La2Pt2IBr [C2/m] was studied in PET-OMat-S+D3(BJ) (machine-learned potential), where its volume per atom equals 30.6 Å³/atom.
Within HISS, SrCaPt2Ge6 [Amm2] is found to have a volume per atom of 19.9 Å³/atom.
Within DFT (r2SCAN), rhombohedral GeSi3 [R-3, #148] (+0.5% uniaxial strain along [0001]) is found to have a volume per atom of 19.0 Å³/atom.
cubic MgMn4Sn [F-43m, #216] was studied in hybrid DFT (HSE06), where its volume per atom equals 13.0 Å³/atom.
tetragonal Rb2SF4Br2 [I4/mmm, #139] was studied in vdW-DF3-opt2, where its volume per atom equals 24.2 Å³/atom.
Within PET-OMAD-S (machine-learned potential), orthorhombic Al2NP [Pmn2_1, #31] (+3% biaxial strain in the (001) plane) is found to have a volume per atom of 15.1 Å³/atom.
rhombohedral Cs3K2AgSb2 [R-3m, #166] was studied in DFT (PBEsol), where its volume per atom equals 40.1 Å³/atom.
tetragonal SrRu2GeAs [I4mm, #107] (+1% biaxial strain in the (001) plane) was studied in DFT (PBEsol), where its volume per atom equals 18.8 Å³/atom.
tetragonal TiCoNiGa [I-4m2, #119] (at 4 GPa) was studied in hybrid DFT (HSE06), where its volume per atom equals 11.9 Å³/atom.
Within DFT (r2SCAN), trigonal AgC2N3 [P3121] (+1% uniaxial strain along [1-100]) (remark: doubtful: two programs disagree under PBEsol) is found to have a volume per atom of 14.4 Å³/atom. Experiment gives unstrained AgC2N3 (Pnma) a volume of 14.53 Å³/atom (diffraction).
Within hybrid DFT (HSE06), GeTi2SiSb2 [P-4m2] is found to have a volume per atom of 18.1 Å³/atom.
rhombohedral Zr2AlN [R-3m, #166] was studied in r2SCAN+rVV10, where its volume per atom equals 16.3 Å³/atom.
Within DFT (LDA), tetragonal Li3ReO4 [I-42m, #121] (at 5 GPa) is found to have a volume per atom of 9.7 Å³/atom.
Within DFT (r2SCAN), YScCTe [P-3m1] is found to have a volume per atom of 20.3 Å³/atom.
cubic ZnO [F-43m, #216] (-1.2% uniaxial strain along [001]) was studied in DFT (r2SCAN), where its volume per atom equals 11.8 Å³/atom. As measured, unstrained ZnO (P63mc) has a volume of 11.90 Å³/atom (293 K, diffraction).
Within DFT (PBEsol), ScInTe2 [R-3m] is found to have a volume per atom of 29.0 Å³/atom.